Calculated properties

| Compound | Space group | System | Theory | Remark | Result | expt. |
|---|---|---|---|---|---|---|
| Al2NP | P-4m2 | - | r2SCAN meta-GGA | - | lowest zone-centre optic mode frequency (negative when imaginary) 130.3 cm-1 | - |
| fcc Co | - | - | GGA-PBEsol | - | density of states within about 0.2 eV of the Fermi energy 1.142 states/eV per atom; avg. Fermi velocity vF 3.742 10⁵ m/s; spin polarization around the Fermi energy -73.81 %; arithmetic mean of the Voigt and Reuss shear moduli 113.9 GPa; polycrystalline Young's modulus (Hill) 294.5 GPa; elastic modulus C12 192.9 GPa | Young's modulus 199.7 GPa (β (fcc), 298 K), C12 160 GPa (298 K); Co (P63/mmc): shear modulus 79 GPa |
| NbPt2Al3 | Pmc21 | on the lattice of NbPt2Si3 | DFT-LDA | - | average nearest-neighbor distance 2.465 angstrom; avg. 1NN shell distance (Al site) 2.607 angstrom | - |
| TiAl | P3m1 | - | r2SCAN meta-GGA | - | calculated band gap 0.0 eV | TiAl (phase not stated): band gap 0 eV (metallic, no gap) |
| YOCl | P4/nmm | on the lattice of CeOCl | HSE06 hybrid DFT | - | calculated Eg (direct) 6.382 eV | - |
| WReO6 | - | nanosheet, -1% biaxial strain in its plane | GGA-PBEsol | doubtful | electron work function 6.7 eV | - |
| Pb2Sn4S3Se3 | P2/m | +1.6% biaxial strain in the (001) plane, other dimensions held | GGA-PBEsol | - | E_strain 4.907 meV/atom; avg. in-plane stress (+ = tension) 1.907 GPa | - |
| ordered BiSbSe1.5Te1.5 | R3m | +1% uniaxial strain along [1-100] | PBE+D3(BJ) | - | mean atomic volume 30 Å³/atom | - |